DFT results

Calculations on monoclinic Ac2Lu2Te5S [Cm] (biaxial ε_∥ = -0.8%, (010) plane) with r2SCAN+D3(BJ)-ATM+SOC yield a calculated band gap of 0.22 eV.
Calculations on KInO2 [P63/mmc] (+2% biaxial strain in the (11-20) plane) with HSE06 yield a calculated band gap of 3.48 eV.
Calculations on rhombohedral magnesium cadmium sulfide (Mg2Cd3S5) [R3m] (biaxial ε_∥ = -0.75%, (0001) plane) with MS1 yield a calculated band gap of 2.18 eV.
With TPSS, we obtain for orthorhombic intermetallic MoTaW4 [Cmmm] a calculated band gap of 0.00 eV.
Calculations on RbSiH2 [C2] (+2% biaxial strain in the (100) plane) with HSE03 yield a calculated band gap of 2.66 eV.
Calculations on Cu2Sb-type MnAlGe [P4/nmm] (-2% uniaxial strain along [001]) with AM05 yield a calculated band gap of 0.00 eV. In the lab, unstrained MnAlGe (P4/nmm) shows a band gap of 0 eV (metallic, no gap).
With HSE06, we obtain for cubic iron germanide (Fe3Ge) [Pm-3n] a calculated band gap of 0.00 eV.
With LDA, we obtain for tetragonal molybdenum ruthenium germanide (MoRu3Ge2) [P4/mmm] a calculated band gap of 0.00 eV.